Calculated properties

formula; space group; expt.; functional; average volume per atom [Å^3/atom]
CuAu₂ZnGa; #11; -; r²SCAN; 15.2
Y₄ScIn; #11; -; r²SCAN; 29.8
Bi₂SeI; #166; -; r²SCAN+rVV10; 35.4
Pd₆Ag₂Ge; #189; -; r²SCAN; 15.5
Ti6O; P-31c; volume = 15.49 Å³/atom (diffraction); r²SCAN; 15.2
Ca₂Ni₆SiC; #166; -; r²SCAN; 13.6
LaBiRu₂O₇; #74; -; r²SCAN; 12.8
RbAmO₃; #221; -; r²SCAN; 15.6